{"formula": "CuNi2Sn", "sg": "No. 123", "xc": "MS2", "density of states N(E) averaged over approximately E_F ± 0.4 eV [states/eV per atom]": 0.492}
{"formula": "Ba3S6Ti2", "sg": "No. 139", "case": "+0.5% biaxial strain in the (001) plane", "xc": "MACE-MPA-0 (machine-learned potential)", "remark": "without LO-TO splitting", "top zone-centre optical mode [cm-1]": 321}
{"formula": "SrAlO3", "sg": "Pm-3m", "case": "+4.5% shear strain between [110] and [001]", "xc": "OFR2", "density of states N(E) averaged over approximately E_F ± 0.2 eV [states/eV per atom]": 0.718, "total energy per atom referenced to zero strain [meV per atom]": 5.084, "shear stress [GPa]": 3.479}
{"formula": "As2GaIn5Sb4", "sg": "No. 156", "xc": "HISS+SOC", "remark": "doubtful: the gap is so narrow that the bands may be crossed or inverted", "calculated E_g (direct) [eV]": 0.089}
{"formula": "CsIO6Ti", "sg": "No. 149", "case": "-2% biaxial strain in the (0001) plane", "xc": "r²SCAN+D3(BJ)", "remark": "without LO-TO splitting", "top zone-centre optical mode [cm-1]": 715}
{"formula": "YAgSeS", "sg": "P3m1", "case": "+1% biaxial strain in the (0001) plane", "xc": "r²SCAN", "remark": "without LO-TO splitting", "top zone-centre optical mode [cm-1]": 320}
{"formula": "NaZnAsO4", "sg": "I-4", "case": "+2% uniaxial strain along [100], other dimensions held", "xc": "mBJ", "calculated E_g (direct) [eV]": 5.864}
{"formula": "C6Si2VW3", "sg": "No. 156", "xc": "PBEsol", "atomic volume [Å3/atom]": 11.6}
{"formula": "Ni2TeY2", "sg": "No. 187", "case": "+2% biaxial strain in the (0001) plane, other dimensions held", "xc": "HSE06", "frequency of the lowest Γ-point optical mode (negative values denote imaginary frequencies) [cm-1]": 68.19}
{"formula": "Ag2MgSc3", "sg": "No. 123", "xc": "PET-MAD-S 1.6 (machine-learned potential)", "ΔH_f [eV/atom]": -0.20}
{"formula": "Cs2P2SO5", "sg": "Imm2", "xc": "HSE06", "average distance between each O atom and its closest neighbour [Å]": 1.516}
{"formula": "IN3Na2", "sg": "No. 127", "xc": "SevenNet-l3i5 (machine-learned potential)", "frequency of the lowest Γ-point optical mode (negative values denote imaginary frequencies) [cm-1]": -32.78}
{"formula": "Bi2Mg2Sr", "sg": "No. 139", "xc": "HSE06", "remark": "without LO-TO splitting", "top zone-centre optical mode [cm-1]": 251}
{"formula": "Ag2Cu", "sg": "No. 129", "xc": "PBEsol", "ΔH_f [eV/atom]": 0.05}
{"formula": "Se5V2", "sg": "No. 15", "xc": "PBEsol", "density of states N(E) averaged over approximately E_F ± 0.4 eV [states/eV per atom]": 0.729, "spin polarization near the Fermi level [%]": 15.12, "largest on-site spin moment [μ_B]": 0.820}
{"formula": "Al2Fe3Si", "sg": "No. 123", "xc": "LDA+SOC", "remark": "doubtful: the result may owe much to the strain of another method's geometry", "density of states N(E) averaged over approximately E_F ± 0.2 eV [states/eV per atom]": 0.967, "largest on-site spin moment [μ_B]": 1.414, "maximum absolute m_orb over all atomic sites [μ_B]": 0.066}
{"formula": "L12 TiPt3", "sg": "Pm-3m", "xc": "optB86b-vdW", "density of states N(E) averaged over approximately E_F ± 0.2 eV [states/eV per atom]": 0.453, "avg. Fermi velocity v_F [10⁵ m/s]": 2.491}
{"formula": "Ta2BeNb3", "sg": "R-3m", "xc": "PBEsol+SOC", "density of states N(E) averaged over approximately E_F ± 0.2 eV [states/eV per atom]": 0.945}
{"formula": "NaAlTe2", "sg": "I-42d", "case": "on the lattice of AgAlTe2", "xc": "revM06", "calculated E_g (direct) [eV]": 4.674}
{"formula": "Ge3Nb2", "sg": "No. 139", "xc": "HSE06", "atomic volume [Å3/atom]": 16.3}
{"formula": "FeO", "sg": "P42/mmc", "xc": "CHGNet 0.3.0 (machine-learned potential)", "remark": "not the ground state; without LO-TO splitting", "top zone-centre optical mode [cm-1]": 508, "experiment": "FeO (rock salt, Fm-3m): highest zone-centre phonon 320 cm⁻¹ (inelastic neutron scattering)"}
{"formula": "MoV6W", "sg": "No. 123", "xc": "optB88-vdW", "density of states N(E) averaged over approximately E_F ± 0.2 eV [states/eV per atom]": 1.435}
{"formula": "chalcopyrite As2CdSn", "case": "-1.5% biaxial strain in the (100) plane, other dimensions held", "xc": "HSE06", "calculated E_gap [eV]": 0.40, "experiment": "unstrained As2CdSn (chalcopyrite, I-42d): band gap 0.26 eV"}
{"formula": "AuCsTe2Zn", "sg": "No. 67", "xc": "r²SCAN", "atomic volume [Å3/atom]": 35.1}
{"formula": "CuAlS2", "sg": "P63/mmc", "case": "+2.4% uniaxial strain along [11-20]", "xc": "r²SCAN+D3(BJ)-ATM", "frequency of the lowest Γ-point optical mode (negative values denote imaginary frequencies) [cm-1]": 22.77, "average high-frequency dielectric constant": 6.240, "polarization-averaged long-wavelength refractive index": 2.498, "experiment": "unstrained CuAlS2 (chalcopyrite, I-42d): refractive index 2.4"}
{"formula": "Ca3YLu2Rh6", "sg": "Cmmm", "xc": "HSE06", "remark": "without LO-TO splitting", "top zone-centre optical mode [cm-1]": 243}
{"formula": "HgAl2SeTe3", "sg": "P1", "xc": "r²SCAN", "directionally averaged hole effective mass (harmonic mean) [mₑ]": 0.347}
{"formula": "Ba3O4Pt", "sg": "No. 139", "case": "+1% biaxial strain in the (001) plane", "xc": "HSE06", "atomic volume [Å3/atom]": 18.4}
{"formula": "Se3TaTeZr", "sg": "No. 156", "case": "at 4 GPa", "xc": "r²SCAN+rVV10", "atomic volume [Å3/atom]": 23.0}
{"formula": "Bi2In3P2Tl", "sg": "No. 5", "xc": "r²SCAN", "calculated density [g/cm^3]": 6.675, "⟨d_NN⟩ [Å]": 2.672, "unit-cell parameter a [Å]": 14.08, "b [Å]": 6.371, "unit-cell parameter c [Å]": 6.389, "angle β between the conventional lattice vectors a and c [degrees]": 116.8}
{"formula": "TiV5", "sg": "P-3m1", "xc": "PET-MAD-S 1.6 (machine-learned potential)", "atomic volume [Å3/atom]": 14.0}
{"formula": "BrClIInMg", "sg": "No. 47", "xc": "r²SCAN", "highest phonon frequency at q = 0 for the cell used in the calculation [cm-1]": 328.4}